DFT results

compound	space group	case	functional	remark	result	experiment
CaPb2O5	C2/c, No. 15	-	vdW-DF-cx	-	hole mass (harmonic mean over directions) 1.635 m_e	-
Sr2Sc2O5	P4/mmm, No. 123	uniaxially strained by -1% along [100]	mBJ	doubtful	hole mass (harmonic mean over directions) 1.367 m_e	-
Rb4AgI5	Immm, No. 71	-	r²SCAN	-	formation energy -1.5 eV per atom	-
SrPtO3	Imma, No. 74	-	LAK	doubtful: it includes the strain energy of another functional's geometry	formation energy -1.7 eV per atom	-
HfZn3Ga3	R-3m, No. 166	-1% biaxial strain parallel to (0001)	PBEsol	-	density of states within about 0.2 eV of the Fermi level 0.264 states/eV per atom; energy relative to the unstrained cell 2.558 meV/atom; mean in-plane stress, positive in tension -2.442 GPa	-
Mg2Cd5STe6	Cm, No. 8	uniaxially strained by -2% along [010]	r²SCAN	-	hole mass (harmonic mean over directions) 0.433 m_e; energy relative to the unstrained cell 1.854 meV/atom; uniaxial stress, positive in tension -0.842 GPa	-
Au7Al3	C2/m, No. 12	-	EAM (force field)	doubtful: it relaxed to a cell whose proportions differ from the given one's by over 8%	lowest optical phonon at the zone centre (negative if imaginary) 39.89 cm⁻¹	-
In4S3Se2Te	Cm, No. 8	-	r²SCAN+D3(BJ)	-	density of states within about 0.2 eV of the Fermi level 0.120 states/eV per atom	-
Y2GeO5	C2/c, No. 15	-	SevenNet-0 (machine-learned potential)	-	formation energy -3.0 eV per atom	-
NbFe2Ni5	I4/mmm, No. 139	-	SCAN+rVV10	-	magnetic moment 0.8 μB per atom	-
K3LuH2F4	C2/m, No. 12	-	r²SCAN+rVV10	doubtful	electron effective mass 1.53 electron masses	-
B4 MgS	-	-	TM	-	volume 22 Å³ per atom	MgS (Fm-3m): volume 17.61 Å³/atom (diffraction)
BaAuGe3	I4mm, No. 107	-	r²SCAN	-	calculated band gap 0.0 eV	-
Mg4Mn3S6Se	R3m, No. 160	-	PBEsol	-	volume 22 Å³ per atom	-
VCr	Imma, No. 74	-	LDA	-	volume 12 Å³ per atom	-
PbMg2Se3	P21/m, No. 11	-	HSE06	-	calculated smallest direct gap 2.206 eV	-
Zr3NbMg2C2	P-3m1, No. 164	P3m1 chemical order, 0% hetero-pairs	LDA	doubtful: it includes the strain energy of another functional's geometry	energy relative to the P3m1 order with 17% unlike pairs 0.205 meV/atom	-
Ca4SbBr5	C2/m, No. 12	uniaxially strained by +1.5% along [010]	HISS	doubtful	hole mass (harmonic mean over directions) 0.602 m_e	-
LiCa2AgCl6	R3, No. 146	pressure: 0.5 GPa	r²SCAN	doubtful	hole mass (harmonic mean over directions) 4.010 m_e	-
Cu3Sn	P63/mmc, No. 194	-	PBEsol	-	volume 14 Å³ per atom	Cu3Sn (Cmcm): volume 14.29 Å³/atom (293 K, diffraction)
C16H16N2S4	P-1, No. 2	pressure: 2 GPa	HSE06+D3	doubtful	hole mass (harmonic mean over directions) 3.793 m_e	-
SrCu2SiS4	I-42m, No. 121	-	r²SCAN	-	lattice constant a 6.214 Å; lattice constant c 8.174 Å; density 3.904 g/cm³; mean distance to the nearest neighbour 2.293 Å	SrCu2SiS4 (trigonal): density 3.825 g/cm³ (from X-ray cell)
Ba2SO	C2/m, No. 12	P2/m chemical order, 25% hetero-pairs	HSE06	doubtful: a label or description may not fit the structure that was computed	energy relative to the Pnnm order -14.67 meV/atom	-
BaSrCrNbO6	F-43m	spins alternating (111) planes	DD-RSH-CAM	-	largest spin moment on one atom 2.901 μB	-